{"compound": "GeBi2S2Te2", "space_group": "Pmm2", "method": "GGA-PBEsol", "average volume per atom [Å³/atom]": 29.2}
{"compound": "orthorhombic BaNiPb2", "space_group": "No. 63", "method": "HSE", "average DOS within approximately ±0.2 eV of the Fermi level [states/eV per atom]": 0.511}
{"compound": "CoPt5Zn4", "space_group": "P4/mmm", "method": "r2SCAN+rVV10", "maximum local spin moment [μ_B]": 2.231}
{"compound": "tetragonal Zr4CrMn3", "space_group": "No. 123", "method": "PET-OMat-S (machine-learned potential)", "average volume per atom [Å³/atom]": 16.6}
{"compound": "tetragonal TaNbCo4Mo2", "space_group": "No. 115", "method": "r²SCAN", "average volume per atom [Å³/atom]": 13.3}
{"compound": "rhombohedral ZnIn4P4Se", "space_group": "No. 160", "system": "+1.6% biaxial strain in the (0001) plane", "method": "GGA-PBEsol", "calculated minimum vertical band gap [eV]": 0.465}
{"compound": "tetragonal CoPt2Cu", "space_group": "No. 123", "method": "BEEF-vdW", "K_0 [GPa]": 185}
{"compound": "rhombohedral TiNb2CrN4", "space_group": "No. 160", "method": "RPA@PBEsol", "remark": "doubtful: it includes the strain energy of another functional's geometry", "enthalpy of formation [eV/atom]": -1.04}
{"compound": "C6H8O2", "space_group": "C2/c", "method": "rVV10", "softest optical mode frequency at q = 0 (negative if unstable) [cm-1]": 39.39}
{"compound": "rhombohedral GeBi2Te4", "space_group": "No. 166", "system": "+1% biaxial strain in the (10-10) plane", "method": "rVV10", "hole effective mass (harmonic mean over directions) [m₀]": 0.127, "ΔE vs. the undeformed cell [meV per atom]": 1.251, "⟨σ_∥⟩ (tension positive) [GPa]": 0.594}
{"compound": "KInC2O6", "space_group": "R-3", "method": "GGA-PBEsol", "remark": "doubtful", "m_e* [m₀]": 0.93}
{"compound": "tetragonal Ba3Ni2O6", "space_group": "No. 139", "system": "-2.4% biaxial strain in the (100) plane", "method": "GGA-PBEsol", "average DOS within approximately ±0.4 eV of the Fermi level [states/eV per atom]": 0.616, "degree of spin polarisation around E_F [%]": 1.64, "maximum local spin moment [μ_B]": 0.369}
{"compound": "orthorhombic aluminum tantalate", "space_group": "No. 63", "method": "r²SCAN", "G_VRH [GPa]": 53.25, "Young's modulus (Voigt–Reuss–Hill average) [GPa]": 136.9, "Poisson's ratio from the Hill-averaged bulk and shear moduli": 0.285, "polycrystalline longitudinal sound velocity [km s⁻¹]": 5.272, "aggregate shear-wave velocity V_S [km s⁻¹]": 2.890}
{"compound": "cubic copper nitride", "space_group": "No. 221", "system": "+1.8% shear strain between [001] and [110]", "method": "M06", "calculated minimum vertical band gap [eV]": 2.514, "experiment": "Cu3N (Pm-3m): smallest direct gap 2.15 eV (film, deposited in pure N2 at 5.0 Pa, Tauc plot)"}
{"compound": "hexagonal Co3Pd", "space_group": "No. 187", "method": "mBEEF", "average DOS within approximately ±0.2 eV of the Fermi level [states/eV per atom]": 0.726, "⟨v_F⟩ [10⁵ m/s]": 3.868, "degree of spin polarisation around E_F [%]": -61.54, "maximum local spin moment [μ_B]": 1.886}
{"compound": "tetragonal Nb3Au2", "space_group": "No. 139", "method": "HISS+SOC", "average volume per atom [Å³/atom]": 17.4, "experiment": "volume 17.34 Å³/atom (diffraction)"}
{"compound": "LiCd2GaS4", "space_group": "I-4", "system": "+3% biaxial strain in the (001) plane", "method": "mBEEF", "calculated minimum vertical band gap [eV]": 2.464}
{"compound": "MgCdRh8Zn4Sn2", "space_group": "I4/mmm", "method": "SevenNet-l3i5 (machine-learned potential)", "softest optical mode frequency at q = 0 (negative if unstable) [cm-1]": 74.80}
{"compound": "SnMn4Se2Te3", "space_group": "I-4m2", "method": "r²SCAN", "enthalpy of formation [eV/atom]": -0.55}
{"compound": "hexagonal CsSrCO3F", "space_group": "No. 187", "system": "-2% biaxial strain in the (11-20) plane", "method": "HSE", "lattice strain perpendicular to the (11-20) planes [%]": 1.605}
{"compound": "tetragonal Na4UO5", "space_group": "No. 87", "system": "+0.75% uniaxial strain along [001]", "method": "PBEsol+SOC", "calculated minimum vertical band gap [eV]": 1.910}
{"compound": "γ-MoC", "space_group": "P-6m2", "system": "-2% uniaxial strain along [1-100]", "method": "DFT-LDA", "average DOS within approximately ±0.2 eV of the Fermi level [states/eV per atom]": 0.207, "⟨v_F⟩ [10⁵ m/s]": 5.770, "ΔE vs. the undeformed cell [meV per atom]": 8.341, "uniaxial stress σ (positive in tension) [GPa]": -12.93}
{"compound": "Sb4Ta2O11", "space_group": "P-1", "method": "SCAN", "calculated energy band gap [eV]": 3.00}
{"compound": "monoclinic molybdenum oxydibromide", "space_group": "No. 12", "system": "at 2 GPa", "method": "r2SCAN+rVV10", "calculated energy band gap [eV]": 0.00}
{"compound": "rhombohedral Pb2Se3", "space_group": "No. 166", "method": "r²SCAN", "average DOS within approximately ±0.2 eV of the Fermi level [states/eV per atom]": 0.534}
{"compound": "trigonal TaSiAs", "space_group": "No. 151", "method": "HSE", "calculated energy band gap [eV]": 0.00}
{"compound": "Pb3ZnSSe3", "space_group": "Amm2", "method": "evGW0@r2SCAN", "calculated energy band gap [eV]": 1.03}
{"compound": "trigonal ScSn2N3", "space_group": "No. 164", "method": "GGA-PBEsol", "remark": "without LO-TO splitting", "maximum zone-center phonon frequency (no LO-TO splitting) [cm-1]": 504}
{"compound": "Ba5AuZn4", "space_group": "P4/mmm", "method": "DFT-LDA", "average volume per atom [Å³/atom]": 30.2}
{"compound": "hexagonal MnMoIr6", "space_group": "No. 187", "system": "spins parallel", "method": "GGA-PBEsol", "magnetization M [Bohr magnetons per atom]": 0.29}
{"compound": "trigonal FeRuPd2", "space_group": "No. 156", "method": "SevenNet-l3i5 (machine-learned potential)", "remark": "without LO-TO splitting", "maximum zone-center phonon frequency (no LO-TO splitting) [cm-1]": 445}
{"compound": "tetragonal Pt3AuZn4", "space_group": "No. 123", "system": "+1% uniaxial strain along [100]", "method": "MACE-MPA-0 (machine-learned potential)", "ΔE vs. the undeformed cell [meV per atom]": 0.601, "uniaxial stress σ (positive in tension) [GPa]": 1.254}